Task: estimate the r²SCAN result for Cs5Zr2Br2F11 [C2/m].
Answer: atomic volume 27.4 Å³/atom

Task: estimate the r²SCAN result for trigonal Fe3Be2Ge [P-3m1, #164] (without spin polarization).
Answer: atomic volume 9.7 Å³/atom

Q: What does r²SCAN0 give for cubic Cs2CaBeF6 [Fm-3m, #225]?
A: The atomic volume is 14.6 Å³/atom.

Q: What does r²SCAN give for hexagonal K2W3Mo3S6 [P-6, #174]?
A: The atomic volume is 21.6 Å³/atom.

Q: What does HSE06 give for trigonal CaBe2N2 [P-3m1, #164]?
A: The atomic volume is 9.0 Å³/atom.
Experimentally, CaBe2N2 (I4/mcm) has a volume of 10.64 Å³/atom (diffraction).

Task: estimate the PBE+U result for hexagonal CsVI3 [P63/mmc, #194].
Answer: atomic volume 42.3 Å³/atom
Experimentally, it has a volume of 38.72 Å³/atom (diffraction).

Task: estimate the GGA-PBEsol result for tetragonal ThNi8BeSi4 [I4/mcm, #140].
Answer: atomic volume 11.9 Å³/atom

Task: estimate the r²SCAN result for orthorhombic Rb2PtO2 [Immm, #71].
Answer: atomic volume 18.2 Å³/atom

Task: estimate the r²SCAN result for tetragonal TmCuAs2 [P4/nmm, #129].
Answer: atomic volume 18.1 Å³/atom
As measured, it has a volume of 18.15 Å³/atom (295 K, diffraction).

Task: estimate the r²SCAN result for perovskite calcium hafnium sulfide.
Answer: atomic volume 21.9 Å³/atom

Q: What does r²SCAN give for orthorhombic Zn2TcO4 [C2221, #20]?
A: The atomic volume is 10.9 Å³/atom.

Task: estimate the r²SCAN result for trigonal Zr2Co3Sn [P-3m1, #164].
Answer: atomic volume 15.8 Å³/atom

Q: What does r²SCAN give for rhombohedral RbInH [R-3m, #166]?
A: The atomic volume is 28.8 Å³/atom.

Q: What does r²SCAN+U give for LiFeO2 [Pmmn]?
A: The atomic volume is 9.1 Å³/atom.

Q: What does r²SCAN give for MoRe3P2 [Pmn21]?
A: The atomic volume is 13.8 Å³/atom.

Task: estimate the r²SCAN result for orthorhombic BiHfTaO6 [Pna21, #33].
Answer: atomic volume 13.2 Å³/atom

Task: estimate the r²SCANh result for monoclinic Ba2LaBiO6 [C2/m, #12].
Answer: atomic volume 16.9 Å³/atom

Q: What does r²SCAN give for rhombohedral K3CuTe2 [R32, #155]?
A: The atomic volume is 40.6 Å³/atom.

Q: What does GGA-PBEsol give for rhombohedral InCrO3 [R3c, #161]?
A: The atomic volume is 10.8 Å³/atom.

Q: What does r²SCAN give for rhombohedral LiGa(CO3)2 [R-3, #148]?
A: The atomic volume is 9.0 Å³/atom.

Task: estimate the r²SCAN result for tetragonal K2Au4S3 [P-421m, #113].
Answer: atomic volume 25.4 Å³/atom

Task: estimate the r²SCAN result for orthorhombic ZrTiNi2Si2 [Pmn21, #31].
Answer: atomic volume 13.9 Å³/atom

Q: What does GGA-PBE give for PdRhO2 delafossite?
A: The atomic volume is 12.3 Å³/atom.

Q: What does r²SCAN give for orthorhombic MnPd2 [Immm, #71]?
A: The atomic volume is 14.9 Å³/atom.

Q: What does r²SCAN+U give for Li3V2O5 [P-1]?
A: The atomic volume is 8.6 Å³/atom.

Task: estimate the r²SCAN+D4 result for H4POCl [P1].
Answer: atomic volume 13.4 Å³/atom

Q: What does GGA-PBE give for hexagonal cesium dithionate [P63mc, #186]?
A: The atomic volume is 22.6 Å³/atom.
In the lab, it shows a volume of 20.19 Å³/atom (diffraction).

Q: What does r²SCAN+rVV10 give for monoclinic ScTh2Te7 [P21/m, #11] (without spin polarization)?
A: The atomic volume is 31.8 Å³/atom.

Q: What does r²SCAN+rVV10 give for Hg2GeSe4 [I-4]?
A: The atomic volume is 26.4 Å³/atom.
In the lab, it shows a volume of 25.93 Å³/atom (diffraction).

Q: What does r²SCAN+D4 give for monoclinic OH2I2 [Cm, #8]?
A: The atomic volume is 26.3 Å³/atom.

Q: What does r²SCAN give for chalcopyrite magnesium silicon arsenide?
A: The atomic volume is 23.4 Å³/atom.

Q: What does r²SCAN+rVV10 give for monoclinic aluminum hydroxide [Cc, #9]?
A: The atomic volume is 6.6 Å³/atom.
In the lab, Al(OH)3 (P21/c) shows a volume of 7.39 Å³/atom (diffraction).